Calculated properties

| formula | space group | case | functional | remark | result | measured |
|---|---|---|---|---|---|---|
| MoS6TaW | P3m1 | -1.5% equibiaxial strain in (0001) | r²SCAN+D3(BJ) | - | lattice constant a 3.174 Å; lattice constant c 18.42 Å; density 6.748 g/cm³; mean distance to the nearest neighbour 2.412 Å; shortest distance from W to its first shell of neighbours 2.404 Å; longest distance from W to its first shell of neighbours 2.405 Å | - |
| ordered PbHf0.5Ti0.5O3 | P4/mmm | - | GGA-PBEsol | - | mean electron effective mass 0.26 m_e | - |
| ordered Mg0.5Zn0.5Se | R3m | - | revPBE | - | hole mass (harmonic mean over directions) 0.382 m_e | - |
| Al2GeNi9 | P-3m1 | - | WC | doubtful | density of states within about 0.4 eV of the Fermi level 0.819 states/eV per atom | - |
| Be3CdSSe3 | R3m | - | PET-OMAD-S+D3(BJ) (machine-learned potential) | - | volume 18.2 Å³/atom | - |
| CSiW2 | P4/mmm | at the lattice parameters of Ta2SiC | PET-OMAD-S (machine-learned potential) | without LO-TO splitting | highest zone-center phonon frequency 446 cm-1 | - |
| Cr2FeO4 | Fd-3m | - | HSE06 hybrid DFT | - | largest spin moment on one atom 3.340 μB | - |
| L12 Al3Ti | - | - | LAK | doubtful: it includes the strain energy of another functional's geometry | energy relative to the C2/m structure -252.4 meV/atom | - |
| α-AlLiO2 | - | under 12 GPa pressure | LDA (VWN) | - | calculated smallest direct gap 6.996 eV | - |
| Ga2LiPd | Fm-3m | - | AM05 | - | volume 14.2 Å³/atom | volume 13.87 Å³/atom (diffraction) |
| ordered Al0.5Ga0.5As | P3m1 | at the lattice parameters of AlGaP2 | HSE06@PBE | - | calculated smallest direct gap 2.073 eV | - |
| ordered Sn0.5Si1.5GeC | Cm | [001] axis strained uniaxially by -2% | GGA-PBEsol | - | longest distance from C to its first shell of neighbours 2.220 Å; mean transverse strain 0.530 % | - |